Calculated properties

RS-DDH gives triclinic C$_6$H$_2$B$_2$Cl$_2$O$_4$ (P$\bar{1}$) a calculated band-gap energy of 6.03 eV.
r2SCAN meta-GGA predicts that rhombohedral CuInSn (R3m) has a calculated band-gap energy of 0.00 eV.
HSE06+D3(BJ) predicts that C6H10O3 (P32) (at 6 GPa) has a calculated band-gap energy of 6.15 eV.
r²SCANh gives In3GaAl2As6 (Cm) a calculated band-gap energy of 1.29 eV.
r2SCAN meta-GGA gives trigonal Cd$_3$SSnTe$_3$ (P3m1) (biaxially strained by +0.8% in the (11$\bar{2}$0) plane) (remark: doubtful: the gap is so narrow that the bands may be crossed or inverted) a calculated band-gap energy of 0.12 eV.
HSE03 predicts that C11b MoU$_2$ has a calculated band-gap energy of 0.00 eV.
AM05 gives B11 TiAu (P4/nmm) (-3% biaxial strain in the (110) plane) a calculated band-gap energy of 0.00 eV.
DFT-LDA predicts that trigonal ordered VSnS$_{1.5}$Se$_{2.5}$ (P3m1) (ISPIN = 1) has a calculated band-gap energy of 0.00 eV.
HSE06+D3 predicts that monoclinic C$_3$H$_9$ClSi (P2$_1$/m) has a calculated band-gap energy of 7.24 eV.
HSE06 hybrid DFT gives monoclinic ordered Mg$_{0.5}$Zn$_{0.375}$Cd$_{0.125}$Te (C2) a calculated band-gap energy of 2.58 eV.
HSE06 hybrid DFT gives rhombohedral Co$_3$IrLi$_4$Te$_8$ (R$\bar{3}$m) a calculated band-gap energy of 0.34 eV.
r2SCAN meta-GGA predicts that hexagonal CuLa$_3$Se$_7$Sn (P6$_3$) (+2% biaxial strain parallel to (0001), zero out-of-plane strain) has a calculated band-gap energy of 1.68 eV.
GGA-PBEsol gives rhombohedral BaO$_8$Se$_2$Tl$_2$ (R$\bar{3}$m) a calculated band-gap energy of 3.35 eV.
B1WC predicts that orthorhombic CdPb$_3$Se$_4$ (Amm2) has a calculated band-gap energy of 1.00 eV.
HSE06 hybrid DFT gives Ca4MgCdP2As2 (Cm) (+1% biaxial strain in the (001) plane) a calculated band-gap energy of 1.98 eV.
optB88-vdW gives rhombohedral Co$_2$Pb$_5$ (R$\bar{3}$m) (lattice fixed to that of Pt$_2$Pb$_5$) a calculated band-gap energy of 0.00 eV.
LC-ωPBE gives monoclinic BiNa$_2$S$_2$ScSe$_2$ (P2/m) (biaxially strained by +1% in the (001) plane) a calculated band-gap energy of 6.67 eV.
HSE06 hybrid DFT gives In2Si2O7 (P21/m) a calculated band-gap energy of 4.16 eV.
B1WC gives rhombohedral CaF$_6$Re (R$\bar{3}$) a calculated band-gap energy of 3.54 eV.
HSE06 hybrid DFT gives M'-yttrium orthotantalate (P2/c) a calculated band-gap energy of 5.76 eV. Measurements on YTaO4 (P2/c) find an optical gap of 5.1 eV (at an unstated temperature, from absorption and luminescence, on a powder).
r2SCAN meta-GGA predicts that tetragonal BrCs$_2$F$_6$Fe (I4/mmm) (spin-polarized, FM) has a calculated band-gap energy of 1.13 eV.
r2SCAN meta-GGA gives monoclinic NbO$_8$ScTaY (P2) (+1% strain applied along the [100] axis) a calculated band-gap energy of 4.11 eV.
r2SCAN meta-GGA gives orthorhombic CdF$_4$Sr (Cmcm) (lattice fixed to that of SrCaF$_4$) a calculated band-gap energy of 4.27 eV.
vdW-DF-cx predicts that trigonal Ca$_2$Cl$_6$Pb (P$\bar{3}$1m) (biaxially strained by -0.75% in the (0001) plane) has a calculated band-gap energy of 4.04 eV.